Computed values

Calculations on Fe3ZnGe2 (space group P6/mmm) with r²SCAN yield a net spin moment of 0.00 Bohr magnetons per atom.
With GGA-PBE, we obtain for ErTi₂Ga₄ (space group I4/mmm) (remark: 4f moments left out) a net spin moment of 0.00 Bohr magnetons per atom. Experimentally, it has a saturation moment per atom of 1.286 μB (magnetisation).
Calculations on FeRe₃O₁₂ (space group I4₁32) with r2SCAN+U (remark: the magnetic order is undecided) yield a net spin moment of 0.00 Bohr magnetons per atom.
Calculations on CaI2 (space group Fd-3m) with r2SCAN+rVV10 yield a net spin moment of 0.00 Bohr magnetons per atom.
With GGA-PBE, we obtain for YGaF₆ (space group P3̄1c) a net spin moment of 0.00 Bohr magnetons per atom.
Calculations on Sr₂LaAlO₅ (space group I4/mcm) with r²SCAN yield a net spin moment of 0.00 Bohr magnetons per atom.
With r2SCAN+rVV10, we obtain for RbCdAs (space group P63/mmc) a net spin moment of 0.00 Bohr magnetons per atom.
Calculations on CsNaCo₄As₄ (space group P4/mmm) with r²SCAN yield a net spin moment of 0.00 Bohr magnetons per atom.
With r²SCAN, we obtain for RbK₂RhF₆ (space group R3) a net spin moment of 0.00 Bohr magnetons per atom.
Calculations on KNi₂Co₂Se₄ (space group I4̄m2) with r2SCAN+rVV10 yield a net spin moment of 0.00 Bohr magnetons per atom.
Calculations on Li₈MgGe (space group P4/nmm) with GGA-PBE yield a net spin moment of 0.00 Bohr magnetons per atom.
Calculations on CoGaF₇ (space group P1̄) with r2SCAN+U yield a net spin moment of 0.00 Bohr magnetons per atom.
With r2SCAN+rVV10, we obtain for Ag₂BiF₇ (space group C2/c) a net spin moment of 0.00 Bohr magnetons per atom.
Calculations on AgCd (space group I4/mcm) with r²SCAN yield a net spin moment of 0.00 Bohr magnetons per atom.
Calculations on A-type Pr2O3 (space group P-3m1) with r²SCAN (remark: 4f moments left out) yield a net spin moment of 0.00 Bohr magnetons per atom.
Calculations on Os₂TiSi (space group Fm3̄m) with r²SCAN yield a net spin moment of 0.00 Bohr magnetons per atom.